First-principles data

As measured, unstrained SnO2 (P42/mnm) has a band gap of 3.6 eV (300 K, optical). rutile SnO₂ in P4₂/mnm (+3% biaxial strain in the (001) plane) was studied in PBE0, where its calculated smallest direct gap equals 2.831 eV. Sn₃ReS₆Se₂ in P3m1 was studied in revTPSS, where its calculated band gap equals 0.0 eV. Ti2Ag in I4/mmm was studied in DFT (r2SCAN), where its density of states within about 0.2 eV of the Fermi level equals 0.616 states/eV per atom and its mean Fermi velocity equals 3.643 10⁵ m/s. Within optB86b-vdW, ordered Sc₀.₈In₀.₂N in R3̄m (remark: doubtful: it includes the strain energy of another functional's geometry) is found to have an energy of formation of -1.7 eV/atom.